At the HISS level, Bi$_2$SrS$_6$ [No. 162] shows a calculated energy gap of 0.90 eV.
According to HSE06, AlGa$_2$NP$_2$ [No. 44] (P = 2 GPa) has a calculated energy gap of 1.23 eV.
According to LDA, germanium disulphide [No. 141] has a calculated energy gap of 0.00 eV. Measurements on GeS2 (phase not stated) find a band gap of 3.4 eV.
At the HSE06 level, rubidium tellurite [No. 150] shows a calculated energy gap of 4.78 eV.
According to WC, BaBiBS4 [C2/m] has a calculated energy gap of 1.94 eV. In the lab, it shows a band gap of 2.34 eV (experimental value quoted from Geng et al.).
At the GW (G0W0@r2SCAN) level, ScAl4Sb3P2 [P1] shows a calculated energy gap of 1.87 eV.
At the optB86b-vdW level, NiRaBr$_6$ [No. 166] (in the unit cell of RaPdBr$_6$) shows a calculated energy gap of 0.00 eV.
According to DSH, Cd3PBrI2 [Pm] has a calculated energy gap of 2.86 eV.
At the r2SCAN+rVV10 level, Zn$_2$Nb [No. 139] shows a calculated energy gap of 0.00 eV.
At the PBEsol level, Sr2AlNbO6 [Fm-3m] (+1.5% uniaxial strain along [111]) shows a calculated energy gap of 3.00 eV.
At the WC level, AuZr$_3$ [No. 123] shows a calculated energy gap of 0.00 eV. Experiment gives AuZr3 (Pm-3n) a band gap of 0 eV (a metal, no gap).
According to HSE06, Au$_2$KRbC$_4$ [No. 139] has a calculated energy gap of 2.84 eV.
At the rev-vdW-DF2 level, TaS2 [R-3m] (+2.25% shear strain between [11-20] and [1-100]) shows a calculated energy gap of 0.00 eV.
At the HSE06 level, ZnAu$_2$GeSe$_4$ [No. 121] shows a calculated energy gap of 0.00 eV.
According to HSE06, ZnCd$_4$Mg$_2$S$_7$ [No. 160] (in the unit cell of Mg$_2$Cd$_4$ZnSe$_7$) has a calculated energy gap of 2.15 eV.
At the HSE06 level, LiNa$_2$As$_9$ [No. 12] shows a calculated energy gap of 0.00 eV.